At the GGA-PBEsol level, a (10$\bar{1}$0) slab of sederholmite (NiSe) (15.8 Å thick layer) shows a density of states N(E) averaged over approximately E$_F$ ± 0.2 eV of 0.668 states/eV per atom. At the PW91 level, the (001) surface of SiS2 [Pa-3] (11.4 Å film) (remark: doubtful: the cells may differ in a second way, such as a distortion that only some of them made, so their differences needn't come from the stated change) shows an IP of 5.51 eV. At the rSCAN level, substitutional selenium on the nitrogen site (SeN) in w-AlN (+0.75% biaxial strain in the (0001) plane, 1/18 doping) (remark: doubtful: it includes the strain energy of another functional's geometry) shows a ΔE$_{sub}$ of 6.42 eV. At the GGA-PBEsol level, a (110) slab of beta-NiAl (16.2 Å thick layer) shows a work function of 4.84 eV. Experiment gives it a work function of 4.81 eV (CsCl structure (B2), (110) face, photoemission low-energy cutoff). According to HSE06@PBE, zinc-blende SnC [F-43m] has a calculated E$_g$ (direct) of 1.366 eV. At the GGA-PBE level, Si substituting for Ga (next to 1 As, 1 P and 2 Sb) in Ga2Al4As2PSb3 [Pm] (1 in 4) (remark: doubtful: it includes the strain energy of another functional's geometry) shows a ΔE$_{sub}$ of 1.20 eV. At the r²SCAN level, a (11$\bar{2}$0) slab of trigonal In$_2$AlP$_2$Sb [P$\bar{3}$m1] (7.6 Å thick layer) shows a work function of 5.25 eV. At the r²SCAN level, cubic Rb$_2$TeCl$_6$ [Fm$\bar{3}$m] shows a calculated E$_{gap}$ of 2.77 eV. When it is measured, the optical gap is 2.38 eV (300 K, diffuse reflectance). At the GGA-PBEsol level, substitutional gold on the manganese site (AuMn) in ilmenite-type MnGeO$_3$ [R$\bar{3}$] (substitution level 1/8) shows a net spin magnetisation per cell of 4.095 μB and a maximum spin magnetic moment on a single atom of 4.372 μB. According to r²SCAN+SOC, the (10-11) surface of HfZr4Se10 [R-3m] (8.5 Å film) has an IP of 5.73 eV. According to PW91, a film with its surfaces parallel to the (010) planes of BaScGeSi (approximately 8 Å thick, indexed in the ordered unit cell, with Pb on the outermost Ge sites) has a work function of 3.07 eV. At the GGA-PBE level, the (11-20) surface of MnFeSe2 [P-3m1] (7.6 Å film) shows a surface energy per unit area of 0.59 J m-2. According to GGA-PBE, rhombohedral Na$_2$MgMn$_3$O$_8$ [R$\bar{3}$m] has a volume of 11.1 Å³/atom. According to GGA-PBE, Ga [Cmce] (remark: doubtful) has an average Fermi velocity of 7.248 10⁵ m/s. According to GGA-PBE, Pb4S3Se [R-3m] has an E$_{form}$ of -0.55 eV atom⁻¹. According to GGA-PBEsol, Ga substituting for Sn (site 1 of 3) in Sn3GeO8 [Pmmm] (1 in 6) has a ΔE$_{sub}$ of 1.50 eV. According to GGA-PBE, a (100) slab of monoclinic W$_2$Mo [C2/m] (19.1 Å thick layer) has a surface energy per unit area of 3.64 J m-2. At the GGA-PBEsol level, a (100) slab of tetragonal Ba$_2$ZrS$_4$ [I4/mmm] (9.9 Å thick layer) shows a surface energy per unit area of 0.46 J m-2. At the MACE-MPA-0 (machine-learned potential) level, hexagonal InGa$_2$N$_3$ [P6$_3$/mcm] (remark: doubtful: it includes the strain energy of another functional's geometry) shows an E$_{form}$ of 0.05 eV atom⁻¹. According to DFT-LDA, a neutral zinc-site vacancy (VZn) in hexagonal ZnAg$_3$ [P6$_3$/mmc] (24-atom supercell, Zn-rich conditions) (remark: doubtful) has an E$_{form}$ of 1.01 eV. According to MACE-MPA-0 (machine-learned potential), the (100) surface of Ag2ZnSiSe4 [I-4] (15.0 Å film) has a surface energy per unit area of 0.40 J m-2. At the PBE+D3 level, the (001) surface of MgO [Fm-3m] (4.2 Å film) shows a surface energy per unit area of 1.36 J m-2. When it is measured, the surface energy is 1.2 J/m² ((001) face, extrapolated to 0 K, cleavage or contact angle). At the DFT-LDA level, a (11$\bar{2}$0) slab of hexagonal MgSnN$_2$ [P$\bar{6}$m2] (3.7 Å thick layer) shows an electron affinity (EA) of 4.86 eV. At the GW (G₀W₀@PBE) level, monoclinic BiSbS$_3$ [Cm] shows a calculated E$_{gap}$ of 1.36 eV. According to GGA-PBE, a (010) slab of orthorhombic YPb$_2$TaO$_6$ [Amm2] (9.3 Å thick layer) has a surface energy per unit area of 0.68 J m-2. At the GLLB-SC level, a (11$\bar{2}$0) slab of rhombohedral MgZnSe$_2$ [R3m] (8.2 Å thick layer) shows a calculated E$_{gap}$ of 4.13 eV. At the r²SCAN+D3(BJ) level, monoclinic Ga$_3$AlAs$_2$PSb [Pm] (remark: doubtful: it includes the strain energy of another functional's geometry) shows a ΔE$_{mix}$ vs. Pmm2 Ga$_3$AlAs$_3$Sb and Pmm2 Ga$_3$AlP$_3$Sb of 5.355 meV atom⁻¹. At the HSE level, rock-salt CsCl [Fm-3m] shows a calculated E$_g$ (direct) of 6.380 eV. When CsCl (CsCl type, Pm-3m) is measured, the band gap is 8.3 eV (mostly low-temperature values). According to GGA-PBEsol, a neutral silver-site vacancy (VAg) in rhombohedral Au$_3$Ag [R$\bar{3}$m] (periodic cell with 32 atoms) has an average outward displacement of the defect's nearest neighbors of -0.020 angstrom and a largest atomic shift in the host crystal of 0.045 angstrom. At the GGA-PBEsol level, a (11$\bar{2}$0) slab of rhombohedral Si$_9$C [R3m] (7.4 Å thick layer) shows a work function of 5.01 eV. At the PBE+D3(BJ) level, rhombohedral CdCl$_2$ [R$\bar{3}$m] shows a volume of 25.0 Å³/atom. Experiment gives it a volume of 24.94 Å³/atom (diffraction). According to PBEsol+D3, the (110) surface of Li2O [Fm-3m] (13.1 Å film) (remark: doubtful: it includes the strain energy of another functional's geometry) has a surface energy per unit area of 1.38 J m-2.